We ran r²SCAN+U, at the ground state's structure on Ba<sub>2</sub>CaGa<sub>2</sub>N<sub>4</sub> [Pnna] and found that its estimated depth of Ce³⁺'s 5d level below the conduction band is 0.26 eV.
We ran DFT (r2SCAN) on BaZn<sub>2</sub>B<sub>3</sub>As<sub>2</sub>N<sub>3</sub> [P321] and found that its density is 4.16 g/cm³, its energy above competing phases is 114 meV/atom and its cohesive energy is 4.99 eV/atom.
When Sm<sub>3</sub>ReO<sub>8</sub> [P2<sub>1</sub>/c] is calculated with DFT (r2SCAN), the formation energy is -3.10 eV/atom.
We ran hybrid DFT (HSE06) on K<sub>2</sub>S<sub>11</sub> [C2] and found that its calculated least direct gap is 2.57 eV.
We ran DFT (r2SCAN) on Ta<sub>11</sub>WB<sub>6</sub> [Cm] and found that its net magnetic moment is 0.00 μB/atom.
We ran hybrid DFT (HSE06) on Fe2SiO4 [Pnma] and found that its calculated band gap is 3.13 eV.
When CsAgUSe<sub>3</sub> [Cmcm] is calculated with r²SCAN+rVV10, the volume is 30.1 Å³/atom. In the lab, it shows a volume of 29.85 Å³/atom (153 K, diffraction).
We ran r²SCAN+rVV10 on KBa<sub>2</sub>Pu<sub>2</sub>O<sub>6</sub>F [Cmc2<sub>1</sub>] and found that its formation energy is -3.21 eV/atom.